Q: What does r²SCAN+rVV10 give for Sn$_{3}$Yb$_{9}$Na$_{2}$O$_{4}$ (Cmmm) (remark: the magnetic order is undecided)?
A: The site magnetic moment (max.) is 0.10 μ_B, the magnetisation μ$_{0M}$ is 0.01 T, the absolute spin polarisation at the Fermi level is 52 % and the FM stabilisation energy against the most favourable competing order is 0.0 meV per magnetic atom.

Q: What does r²SCAN+rVV10 give for NaCaMgZrCo3Si3 (P4/nmm)?
A: The mean atomic volume is 18.2 Å^3/atom.

Q: What does r2SCAN give for the (210) surface plane of ZnNiLa (Pnma) (no spin)?
A: The E$_{surf}$ is 0.94 J m-2.

Q: What does r2SCAN give for rock-salt YN?
A: The mean atomic volume is 14.7 Å^3/atom.
As measured, it has a volume of 14.50 Å³/atom (diffraction).

Task: estimate the r²SCAN+rVV10 result for the (0001) surface plane of Mg$_{3}$ZnO$_{4}$HF (P$\bar{3}$m1).
Answer: VBM depth below vacuum (semi-local functional) 8.95 eV and electron affinity χ from a semilocal functional 7.85 eV

Q: What does r2SCAN give for the (112) surface of VB2 (I41/amd)?
A: The E$_{surf}$ is 2.06 J m-2.

Q: What does r2SCAN give for Cr$_{2}$AlY$_{2}$F$_{15}$ (R$\bar{3}$c)?
A: The magnetization M is 0.00 Bohr magnetons per atom.

Task: estimate the r2SCAN result for Ti$_{6}$N$_{7}$ (P$\bar{3}$m1).
Answer: density 5.19 g/cm^3, signed distance to the hull of all other phases (positive above) 152 meV atom⁻¹, cohesive energy 6.42 eV per atom and density of states at the Fermi energy 0.33 per eV per atom

Task: estimate the RPBE result for the (001) surface plane of NbTaN$_{2}$ (Pmm2).
Answer: RPBE-calculated nitrogen adsorption energy ΔE_N* -1.23 eV

Q: What does r²SCAN+rVV10 give for Nb$_{2}$NaKTe$_{4}$ (Pnnm)?
A: The mean atomic volume is 26.6 Å^3/atom.

Q: What does r²SCAN+rVV10 give for ZnAl2SnAs4 (I-4)?
A: The bulk modulus K is 71 GPa.

Q: What does r2SCAN give for CaSnN2 (R-3m, #166)?
A: The magnetization M is 0.00 Bohr magnetons per atom.

Q: What does r²SCAN+rVV10 give for Mo$_{2}$W$_{8}$V$_{2}$O$_{35}$ (P$\bar{1}$)?
A: The formation energy per atom is -2.29 eV per atom.

Task: estimate the HSE06 result for MoSn$_{3}$Te$_{3}$O$_{2}$F$_{16}$ (C2).
Answer: calculated smallest direct gap 2.76 eV

Q: What does HSE06 give for ilmenite-type NbNaO$_{3}$ (R$\bar{3}$)?
A: The mean atomic volume is 12.9 Å^3/atom.
As measured, it has a volume of 12.83 Å³/atom (diffraction).

Task: estimate the RPBE result for Ni$_{16}$Mg$_{6}$P$_{7}$ (Fm$\bar{3}$m).
Answer: RPBE-calculated oxygen adsorption energy ΔE_O* -0.91 eV

Q: What does a hydrogen-like model (on r²SCAN's band mass) give for N vacancy in MgZn2In4Al3SnSbN12 (P1) (remark: a hydrogen-like estimate)?
A: The DD-RSH-CAM donor transition level below the conduction band minimum is 0.02 eV and the distance of the deepest charge transition level from the closer band edge, calculated with DD-RSH-CAM is 0.02 eV.

Task: estimate the r2SCAN result for Mn12Al14Pb3 (P4/mmm).
Answer: modulus of rigidity (G) 42 GPa and elastic modulus 105 GPa

Task: estimate the r2SCAN result for LuSbO$_{3}$ (Pnma).
Answer: density 8.07 g/cm^3, signed distance to the hull of all other phases (positive above) 143 meV atom⁻¹ and cohesive energy 5.58 eV per atom

Q: What does HSE06, as a correction to r²SCAN+rVV10 give for the (01-12) surface of ZnNiF6 (R-3)?
A: The ionisation energy calculated with HSE06 is 11.62 eV and the depth of the HSE06 conduction band minimum below the vacuum level is 7.90 eV.

Q: What does PBEsol give for Be$_{4}$CoSi (F$\bar{4}$3m)?
A: The formation energy per atom is -0.23 eV per atom.

Task: estimate the r²SCAN+rVV10 result for Sn$_{8}$Pt$_{7}$CuTe$_{8}$ (P1).
Answer: mean atomic volume 23.5 Å^3/atom

Q: What does r2SCAN give for AlFe$_{4}$B$_{4}$ (Immm)?
A: The modulus of rigidity (G) is 163 GPa and the elastic modulus is 396 GPa.

Q: What does r²SCAN+rVV10 give for the (20$\bar{1}$) surface plane of Y$_{3}$CaSb$_{4}$S$_{12}$ (Pm)?
A: The E$_{surf}$ is 0.55 J m-2.